[r²SCAN] ordered Hf0.5Zr0.5GeO4 (space group I-4, #82): mean electron mass = 1.04 electron masses
[PBEsol] (11-20)-oriented ordered Mg0.5Zn0.5O surface (space group P3m1, #156), 9.8 Å film: ionization potential = 5.8 eV
[MACE-MPA-0 (machine-learned potential)] ZrSiO4 (space group C2, #5): volume = 24 Å³ per atom [experimental value: ZrSiO4 (I41/amd): volume 10.91 Å³/atom (diffraction)]
[PBEsol] (010)-oriented Cu3Pt surface (space group C2/m, #12), 5.4 Å film: density of states within about 0.2 eV of the Fermi level = 0.376 states/eV per atom
[PBEsol] (11-20)-oriented NiPdSi4 surface (space group R-3m, #166), 7.9 Å film: surface energy = 1.1 J/m²
[PBE] alpha′-InAg3 (space group Pm-3m, #221), neutral silver vacancy, 32-atom cell, In-rich (remark: doubtful: it includes the strain energy of another functional's geometry): defect formation energy = 0.4 eV
[PBEsol] In3P2As (space group P3m1), neutral In vacancy (next to 4 P), 24-atom cell, from the pure elements (remark: doubtful): defect formation energy = 3.9 eV
[PBEsol+D3(BJ)] (11-20)-oriented MgSiO3 surface (space group R3c, #161), 9.7 Å film: theoretical smallest direct gap = 3.542 eV [experimental value: bulk MgSiO3 (enstatite, Pbca): band gap 8.8 eV (300 K, normal-incidence specular reflectance)]
[PBEsol] Al5InN6 (space group Cm, #8): energy of formation = -1.2 eV per atom
[PBE] ordered NiGe0.5Si0.5 (space group Pmc21, #26): lowest optical phonon at the zone centre (negative if imaginary) = 122.0 cm⁻¹
[PBEsol] ε-SnAg3: lattice constant a = 4.773 Å, lattice constant b = 5.943 Å, lattice constant c = 5.119 Å, density = 10.12 g/cm³, mean distance to the nearest neighbour = 2.919 Å, shortest distance between two atoms = 2.913 Å [experimental value: a = 2.99, c = 4.81 Å (on the paper's own axes), density 9.83 g/cm³ (aged filings)]
[PBE] Ge11Si (space group P1, #1), substitutional aluminum impurity at the germanium site (site 3 of 11), 1 in 22 (remark: doubtful: it includes the strain energy of another functional's geometry): substitution energy = 0.2 eV